Simulation summary

1. HfNiZn2 [F-43m]: r²SCAN density 10.60 g/cm3, nearest-neighbor distance averaged over all atoms 2.655 Å, unit-cell edge length a 6.132 Å, ⟨d_NN⟩ (Ni site, 8-fold coordination) 2.655 Å
2. zinc-blende HgSe [F-43m], -1% biaxial strain in the (110) plane: r²SCAN density 7.929 g/cm3, nearest-neighbor distance averaged over all atoms 2.670 Å, distance from selenium to the closest atom in its first coordination shell 2.670 Å, longest Se bond length in the first coordination shell 2.670 Å, ε_zz (z normal to the (110) plane) 1.069 % [experiment: unstrained HgSe (sphalerite, F-43m): density 8.25 g/cm³]
3. CrAl2ScN [P4/mmm]: PBEsol density 4.022 g/cm3, nearest-neighbor distance averaged over all atoms 2.175 Å, unit-cell edge length a 4.235 Å, c-axis lattice parameter 3.796 Å, ⟨d_NN⟩ (Al site, 2-fold coordination) 2.118 Å
4. MgSc2GeN4 [I-42m]: r²SCAN density 3.822 g/cm3, nearest-neighbor distance averaged over all atoms 1.969 Å, unit-cell edge length a 4.789 Å, c-axis lattice parameter 9.203 Å, ⟨d_NN⟩ (Ge site, 4-fold coordination) 1.887 Å
5. SrSnO3 [Cmcm]: HSE06 density 6.406 g/cm3, nearest-neighbor distance averaged over all atoms 2.162 Å, unit-cell edge length a 3.181 Å, b-axis lattice constant 10.78 Å, c-axis lattice parameter 7.686 Å, mean Sr–neighbor distance (8 nearest neighbors) 2.597 Å [experiment: SrSnO3 (perovskite, Pnma): density 6.434 g/cm³ (from unit-cell volume)]
6. NiSc2SiO6 [R-3]: HSE06 density 4.600 g/cm3, nearest-neighbor distance averaged over all atoms 1.866 Å, unit-cell edge length a 5.183 Å, c-axis lattice parameter 12.70 Å, mean Sc–neighbor distance (3 nearest neighbors) 2.041 Å
7. NbMoN [P31m]: r²SCAN density 8.743 g/cm3, nearest-neighbor distance averaged over all atoms 2.093 Å, unit-cell edge length a 5.204 Å, c-axis lattice parameter 4.928 Å, ⟨d_NN⟩ (Mo site, 3-fold coordination) 2.090 Å
8. BaZn2Al2 [P4/mmm]: r²SCAN density 4.818 g/cm3, nearest-neighbor distance averaged over all atoms 2.814 Å, unit-cell edge length a 4.294 Å, c-axis lattice parameter 6.020 Å, ⟨d_NN⟩ (Ba site, 16-fold coordination) 3.521 Å
9. TiCu2 [Fd-3m]: r²SCAN density 7.178 g/cm3, nearest-neighbor distance averaged over all atoms 2.567 Å, unit-cell edge length a 6.867 Å, shortest Cu nearest-neighbor distance 2.428 Å
10. HfZr2GeO8 [I-42m]: r²SCAN density 7.112 g/cm3, nearest-neighbor distance averaged over all atoms 1.943 Å, unit-cell edge length a 5.006 Å, c-axis lattice parameter 10.46 Å, mean Zr–neighbor distance (4 nearest neighbors) 2.045 Å, mean Hf–neighbor distance (4 nearest neighbors) 2.166 Å
11. Mn2C [I4/mcm]: r²SCAN density 7.162 g/cm3, nearest-neighbor distance averaged over all atoms 2.167 Å, unit-cell edge length a 4.999 Å, c-axis lattice parameter 4.523 Å, ⟨d_NN⟩ (Mn site, 4-fold coordination) 2.167 Å
12. Cd2Mg2STe3 [P3m1]: r²SCAN density 4.510 g/cm3, nearest-neighbor distance averaged over all atoms 2.704 Å, unit-cell edge length a 4.469 Å, c-axis lattice parameter 14.65 Å, ⟨d_NN⟩ (Mg site, 4-fold coordination) 2.724 Å
13. NiAsS4 [C2/m]: r2SCAN+rVV10 density 3.955 g/cm3, nearest-neighbor distance averaged over all atoms 2.292 Å, unit-cell edge length a 11.61 Å, b-axis lattice constant 3.354 Å, c-axis lattice parameter 5.724 Å, cell angle beta (conventional cell) 99.47 deg
14. Sr2IrCu [R3m]: PBEsol density 5.967 g/cm3, nearest-neighbor distance averaged over all atoms 2.779 Å, unit-cell edge length a 4.245 Å, c-axis lattice parameter 23.06 Å, ⟨d_NN⟩ (Ir site, 3-fold coordination) 2.451 Å
15. LaRu2Ge2 [I4/mmm]: r²SCAN density 8.582 g/cm3, nearest-neighbor distance averaged over all atoms 2.615 Å, unit-cell edge length a 4.308 Å, c-axis lattice parameter 10.14 Å, ⟨d_NN⟩ (Ru site, 4-fold coordination) 2.438 Å [experiment: a = 4.288, c = 10.133 Å (CeAl2Ga2 type)]
16. potassium cuprate(III) [Cmcm]: r²SCAN density 3.238 g/cm3, nearest-neighbor distance averaged over all atoms 2.029 Å, unit-cell edge length a 4.418 Å, b-axis lattice constant 11.59 Å, c-axis lattice parameter 5.393 Å, ⟨d_NN⟩ (K site, 6-fold coordination) 2.749 Å [experiment: a = 4.375, b = 11.699, c = 5.417 Å (diffraction, on the paper's own axes)]